First-principles data

r²SCAN gives Hf3SnO8 (P-43m) (remark: doubtful: two programs disagree under PBEsol) an a-axis lattice constant of 5.081 angstrom.

r²SCAN predicts that a neutral Pt vacancy (site 3 of 5) in tetragonal In3Pt12Rh (P4/mmm, no. 123) (32-atom supercell) has an average nearest-neighbor outward relaxation at the defect site of -0.021 angstrom and a largest atomic shift in the host crystal of 0.045 angstrom.

HSE06 predicts that the (11-20) surface of Nb4C2SiGe (P-6m2) (8.0 Å film) has a density of states within about 0.2 eV of the Fermi energy of 0.349 states/eV per atom.

PBEsol+DMFT gives Cu replacing Si in chalcopyrite MgSiAs2 (sublattice concentration 1/10) a maximum long-time d-shell magnetic moment in the paramagnetic phase of 0.013 μB and a largest instantaneous d-shell moment m_inst of 0.304 μB.

GGA-PBEsol gives Ga substituting for In in Sr6In2NF (Fm-3m) (1 in 8) a density of states within about 0.4 eV of the Fermi energy of 0.645 states/eV per atom.

HSE06 predicts that Ni replacing Hg in beta-HgS (F-43m, no. 216) (sublattice concentration 1/16) (remark: doubtful: the moment doesn't fit the electron count, so bands are partly filled on this k-mesh) has a computed highest occupied to lowest unoccupied eigenvalue gap of 0.000 eV, a net spin magnetisation per cell of 2.248 μB and a largest local spin magnetic moment μ_spin of 1.454 μB.

GGA-PBEsol gives a neutral La interstitial in tetragonal CuLaCa2Ba (P4/mmm, no. 123) (30-atom supercell) a largest atomic shift in the host crystal of 2.011 angstrom.

PBEsol+D3 gives the (010) surface of CdSiPAs (Cc) (4.1 Å film) an electron affinity (EA) of 4.43 eV.

r²SCAN-L predicts that monoclinic NbTaCSe2 (Cm, no. 8) has a computed energy band gap of 0.00 eV.

HSE06 gives Sc replacing Ni in ilmenite TiNiO3 (sublattice concentration 1/8) (remark: not the ground state) a computed largest spacing between adjacent energy levels near the Fermi level of 3.620 eV, a computed highest occupied to lowest unoccupied eigenvalue gap of 0.000 eV, a net spin magnetisation per cell of 13 μB and a largest local spin magnetic moment μ_spin of 1.732 μB.

MEAM (force field) gives an orthorhombic AlPd2(001) slab (Pnma, no. 62) (film 7.8 angstroms in thickness) a surface formation energy of 1.63 J m⁻².

HSE06 gives a tetragonal La4Mg3Ge(110) slab (P4/mmm, no. 123) (film 8.3 angstroms in thickness) (remark: doubtful: it includes the strain energy of another functional's geometry) a surface formation energy of 0.81 J m⁻².

GGA-PBEsol gives a trigonal FePdTe2(10-10) slab (P-3m1, no. 164) (film 10.3 angstroms in thickness) a surface formation energy of 0.64 J m⁻².

vdW-DF2 gives Bi substituting for Mo (next to 4 S and 2 Se) in Ta2Mo3S5Se5 (P1) (1 in 6) (remark: doubtful: it includes the strain energy of another functional's geometry) a substitutional energy of 4.08 eV.

rVV10 predicts that monoclinic BiSeI (P21/m, no. 11) has a volume per atom of 36.2 Å³/atom. Experiment gives BiSeI (Pnma) a volume of 32.34 Å³/atom (293 K, diffraction).

GGA-PBEsol gives a tetragonal AlCuPd2(100) slab (I4/mmm, no. 139) (film 10.0 angstroms in thickness) a density of states within about 0.2 eV of the Fermi energy of 0.367 states/eV per atom.

r²SCAN predicts that a tetragonal ZnRh5(101) slab (P4/mmm, no. 123) (film 10.5 angstroms in thickness) has a ⟨d_NN⟩ of 2.600 angstrom, a film thickness (nucleus to nucleus) of 9.414 angstrom and a shortest interatomic distance d_min of 2.559 angstrom.

r²SCAN predicts that a neutral Zr vacancy in hexagonal ZrHfCGe (P-6m2, no. 187) (32-atom supercell, referenced to the pure elements) (remark: doubtful) has a formation energy of 4.54 eV.

r²SCAN predicts that a hexagonal Al3ZnMg3(0001) slab (P63/m, no. 176) (film 11.7 angstroms in thickness) has an electron work function of 3.80 eV.

r²SCAN+rVV10 predicts that Pb substituting for Al (site 6 of 6) in Al6P3As2Sb (Pm) (1 in 12) (remark: doubtful) has a net spin magnetisation per cell of 0.334 μB and a largest local spin magnetic moment μ_spin of 0.040 μB.

HSE06 gives a monoclinic Tl2MgCl4(001) slab (C2/m, no. 12) (film 15.1 angstroms in thickness) a ⟨d_NN⟩ of 2.659 angstrom, a film thickness (nucleus to nucleus) of 12.41 angstrom and a shortest interatomic distance d_min of 2.446 angstrom.

HSE06 gives a rhombohedral LaKSSe(11-20) slab (R3m, no. 160) (film 6.5 angstroms in thickness) an electron affinity (EA) of 2.05 eV.

r²SCAN gives Zn replacing Co in tetragonal HfCo2Si2 (I4/mmm, no. 139) (sublattice concentration 1/10) a density of states within about 0.4 eV of the Fermi energy of 0.507 states/eV per atom.

r²SCAN+rVV10 gives a 2D sheet of rhombohedral Ge2Te3 (R-3m, no. 166) (layer count 1) a cleaving energy of 0.36 J m⁻².